Computed values

r²SCAN run on α-FeF3 (remark: not the ground state) finished: lattice parameter a = 5.020 Å, cell length c = 13.46 Å; vs experimental value: a = 5.21, c = 13.32 Å (VF3 type)
HSE06@PBE run on β-GaS, two-dimensional crystal, 1 layer finished: theoretical band gap = 3.3 eV; vs experimental value: GaS (hexagonal layered, P63/mmc): optical gap = 3.02 eV (few layers, film, 2 layers, UV-visible absorption spectroscopy)
rev-vdW-DF2 run on WSSe (space group P-3m1), two-dimensional crystal, 3 layers (remark: doubtful) finished: ionisation energy = 5.5 eV
GGA-PBEsol run on GaAlN2, (11-20) film, about 8 Å thick, with Sc for the outermost Ga finished: conduction band minimum below the vacuum level = 2.1 eV
HSE06@PBE run on La2O2Se (space group C2/m), under +1% of biaxial strain in the (10-10) plane finished: theoretical max. energy gap near EF = 3.390 eV, theoretical energy of the lowest unoccupied state relative to the highest occupied state = 3.390 eV
GGA-PBE run on Ni3Pt2CoFe2 (space group C2/m) finished: DOS within ~0.4 eV of EF = 0.877 states/eV per atom, DOS spin polarization near EF = -55.29 %, maximum local spin moment = 2.954 μ_B
PET-OMat-S (machine-learned potential) run on ZrLuSb(100) (space group I4/mmm), 6.4 Å film finished: surface formation energy = 1.2 J m-2
GGA-PBEsol run on Ta2HfGe2Si4(001) (space group C222), 6.7 Å film finished: mean nearest-neighbor separation = 2.641 Å, film thickness measured between the outermost atomic centers = 4.728 Å, min. internuclear distance = 2.593 Å
r²SCAN+rVV10 run on fcc Ir (space group Fm-3m), (110) surface, 16.3 Å film (remark: doubtful: it includes the strain energy of another functional's geometry) finished: surface formation energy = 3.5 J m-2
GGA-PBEsol run on HgCs2GeCl6 (space group Amm2), neutral vacancy on the chlorine sublattice (next to 1 Ge and 1 Hg), 30-atom cell finished: average nearest-neighbor outward relaxation at the defect site = -0.052 Å, maximum host-atom displacement = 0.310 Å
r²SCAN run on LiSe (space group P63/mmc) finished: theoretical density = 3.694 g/cm³, mean nearest-neighbor separation = 2.581 Å, lattice parameter a = 4.181 Å, cell length c = 10.20 Å, average Se nearest-neighbor distance = 2.432 Å
PET-MAD-S 1.6+D3(BJ) (machine-learned potential) run on Ge4Si (space group C2/m), neutral H interstitial, 30-atom cell, Si-rich finished: energy of formation = 1.3 eV
GGA-PBEsol run on NbVO4 (space group F222) finished: magnetization M = 0.3 μB/atom
PET-OMAD-S+D3(BJ) (machine-learned potential) run on SnTiS3Se (space group P3m1), neutral titanium-on-tin antisite, 24-atom cell, from the pure elements finished: energy of formation = -2.2 eV
DFT-LDA run on CdHgSSe (space group R3m) finished: ΔHf = -0.4 eV/atom
PET-OMAD-S (machine-learned potential) run on FeB-type HfSi(010), 3.8 Å film finished: surface formation energy = 2.1 J m-2
HSE06+D3(BJ) run on In3P2Sb(100) (space group I-4m2), 4.3 Å film finished: conduction band minimum below the vacuum level = 3.3 eV
DFT-LDA run on Al3CuIr(11-20) (space group P3m1), 8.4 Å film finished: WF = 4.9 eV
HSE run on ordered Mg0.5Cd0.5Se (space group P63mc) finished: theoretical max. energy gap near EF = 2.219 eV, theoretical energy of the lowest unoccupied state relative to the highest occupied state = 2.219 eV
HSE06@PBE run on AlGaLu2O6 (space group C2/m) finished: theoretical band gap = 5.1 eV
GGA-PBEsol run on Zn2HgCdS4 (space group Cm), neutral vacancy on the sulfur sublattice (next to 3 Cd and 1 Zn), under +1% of biaxial strain in the (10-10) plane, 32-atom cell finished: average nearest-neighbor outward relaxation at the defect site = -0.234 Å, maximum host-atom displacement = 0.488 Å
PET-OMat-S (machine-learned potential) run on In2SbAs (space group P-4m2) finished: bulk modulus B0 = 44 GPa
DFT-LDA run on Zn4AgNi3(010) (space group Cmmm), 12.0 Å film finished: DOS within ~0.2 eV of EF = 0.423 states/eV per atom
rev-vdW-DF2 run on BiAgOCl2 (space group Cmcm) (remark: doubtful: differences from other cells or methods may come from unequal k-meshes, smearings or other settings) finished: me* = 0.44 m₀
GGA-PBEsol run on CdPO3, two-dimensional crystal finished: conduction band minimum below the vacuum level = 6.0 eV
GGA-PBEsol run on ordered CdS0.5Se0.5 (space group P4/mmm), neutral vacancy on the sulfur sublattice, 32-atom cell finished: DOS within ~0.4 eV of EF = 0.116 states/eV per atom
r²SCAN+D3(BJ) run on ordered Cd0.6Zn0.4S(010) (space group Cm), 6.0 Å film finished: theoretical direct band gap = 2.337 eV
revPBE run on AgCl, (001) film, about 11 Å thick, with Na for the outermost Ag finished: ionisation energy = 4.9 eV
GGA-PBE run on δ-TiH2(111) (space group Fm-3m), 23.0 Å film finished: DOS within ~0.2 eV of EF = 0.654 states/eV per atom
DFT-LDA run on NiCoFe2B4 (space group Pm), boron-site aluminum (next to 2 B, 2 Co, 3 Fe and 2 Ni), 6.25% Al finished: lattice parameter a = 3.933 Å, b lattice parameter = 3.064 Å, cell length c = 5.135 Å, average of the 9 shortest interatomic distances from the doping site = 2.195 Å, ΔV/V (per-atom volumes) = 3.472 %
HSE run on GaCsS2-mC16, neutral vacancy on the cesium sublattice, 32-atom cell finished: total spin moment per cell = 1 μ_B, maximum local spin moment = 0.077 μ_B
DFT-LDA run on AlGaInAs3(11-20) (space group P3m1), 6.1 Å film finished: theoretical direct band gap = 0.558 eV